Compound  Space group  System  Method  Remark  Result  experimental value
TaNbCo4Al6  I4/mmm  +1% biaxial strain in the (100) plane  r²SCAN  -  unit cell dimension c 19.61 Å; crystal density 7.064 g/cm^3; mean nearest-neighbor separation 2.507 Å; minimum distance from Co to its nearest neighbors 2.438 Å; longest Co bond length in the first coordination shell 2.482 Å; out-of-plane strain ε<sub>⊥</sub> for the (100) orientation -0.760 %  -
Cu5Ge  R32  -  mBEEF  -  atomic volume 12 A^3/atom  -
V<sub>3</sub>GaN  #63  -  PET-OMat-S (machine-learned potential)  -  highest Γ-point phonon frequency of the simulation cell 632.1 cm-1  -
SiO2  P21  at 16 GPa  GGA-PBEsol  -  atomic volume 11 A^3/atom  SiO2 (P3221) at ambient pressure: volume = 12.56 Å³/atom (diffraction)
Ga<sub>4</sub>SnSb<sub>2</sub>Se  #121  -  SevenNet-l3i5+D3(BJ) (machine-learned potential)  without LO-TO splitting  ω<sub>max</sub>(Γ) 232 cm-1  -
Mg<sub>2</sub>Cd<sub>3</sub>S<sub>3</sub>Se<sub>2</sub>  #160  -3% biaxial strain in the (0001) plane  HSE  -  softest optical mode frequency at q = 0 (negative if unstable) 26.44 cm-1  -
Cs3RbTeHI  I4mm  -  GGA-PBEsol  -  m<sub>e</sub>* 0.35 mₑ  -
Ba<sub>2</sub>SrSc  #47  -  PET-MAD-S 1.6 (machine-learned potential)  without LO-TO splitting  ω<sub>max</sub>(Γ) 112 cm-1  -
ScAl<sub>4</sub>Sb<sub>2</sub>P<sub>3</sub>  #1  -  HSE  -  calculated band gap E<sub>g</sub> 1.8 eV  -
rutile tin dioxide  -  -4.5% uniaxial strain along [110], other dimensions held  GGA-PBEsol  -  E<sub>strained</sub> − E<sub>unstrained</sub> 34.46 meV/atom; longitudinal stress in uniaxial tension (+) or compression (−) -20.73 GPa  -
titanium (Ti)  #191  +1.5% uniaxial strain along [0001], other dimensions held  HSEsol  -  softest optical mode frequency at q = 0 (negative if unstable) 139.5 cm-1  -
2H delafossite silver indium oxide  -  -  GW (G0W0@LDA)  -  calculated band gap E<sub>g</sub> 1.6 eV  AgInO2 (3-layer polytype, R-3m): band gap = 2.05 eV (powder, diffuse reflectance)